TaNbWC3 in P-62c
functional: PET-OMat-S (machine-learned potential)
V/N: 11.9 Å³ per atom

La2PtAgGe2 in P-6m2
functional: DFT (PBEsol)
mean density of states in a window of roughly ±0.2 eV centred on EF: 0.607 states/eV per atom

CaMg4Sc in P-6m2
functional: LAK
mean density of states in a window of roughly ±0.4 eV centred on EF: 0.760 states/eV per atom

AlB2-type NbB2 in P6/mmm
functional: DFT (PBEsol)
mean density of states in a window of roughly ±0.2 eV centred on EF: 0.332 states/eV per atom
average band velocity magnitude at EF: 8.303 10⁵ m/s

K2TaNbO6 in Pm, ε_biax = -0.75% in the (001) plane
functional: DFT (PBEsol)
computed VBM–CBM gap: 1.88 eV
measured: unstrained KTa0.5Nb0.5O3 (alloy): band gap = 3.6 eV

HfZrO4 in P-4m2
functional: MACE-MPA-0+D3(BJ) (machine-learned potential)
remark: without LO-TO splitting
highest optical phonon frequency at Γ: 642 cm⁻¹

SbB7N8 in Cm
functional: PBE+D3(BJ)
⟨d⟩ from the Sb site to its 3 NNs: 2.106 Å

hexagonal GST-147, ε_biax = +1.2% in the (0001) plane
functional: rev-vdW-DF2
E(ε) − E(0): 1.882 meV/atom
mean in-plane stress σ∥ (positive = tensile): 0.791 GPa

La2O2Se in P-3m1, +1% uniaxial strain along [0001]
functional: DFT (PBEsol)
computed VBM–CBM gap: 2.30 eV

SrFeO2 in P4/mmm, ε_biax = +0.8% in the (001) plane
functional: DFT (PBEsol)
lattice constant a: 3.868 Å
lattice constant c: 3.452 Å
density ρ: 5.641 g cm⁻³
mean NN distance: 2.099 Å
shortest O–X distance (X in the first shell): 1.934 Å
longest O bond length in the first coordination shell: 1.934 Å
measured: unstrained SrFeO2 (P4/mmm): a = 3.991, c = 3.475 Å (diffraction)

SnSSe, sheet, on the lattice of WSSe
functional: DFT (PBEsol)
mean NN distance: 2.622 Å
height difference Δz between the highest and lowest atoms: 3.849 Å
⟨d⟩ from the Sn site to its 6 NNs: 2.675 Å

wurtzite beryllium telluride, ε_biax = -1.2% in the (0001) plane
functional: DFT (PBE)
min. optical phonon freq. at Γ (imag. as negative): 67.78 cm⁻¹
average high-frequency dielectric constant: 7.411
measured: unstrained BeTe (F-43m): electronic permittivity = 6.9

ZrMoPt4Si6 in Pm
functional: DFT (PBEsol)
mean density of states in a window of roughly ±0.4 eV centred on EF: 0.282 states/eV per atom

SnGeS2Se2 in Pm
functional: r²SCAN+D3(BJ)
V/N: 23.0 Å³ per atom

β-beryllium oxide, ε_biax = +1% in the (001) plane
functional: DFT (PBE)
E(ε) − E(0): 1.787 meV/atom
mean in-plane stress σ∥ (positive = tensile): 3.942 GPa

α-alane, under biaxial strain of -2.4% in the (0001) plane, other dimensions fixed
functional: DFT (PBE)
mean in-plane stress σ∥ (positive = tensile): -1.484 GPa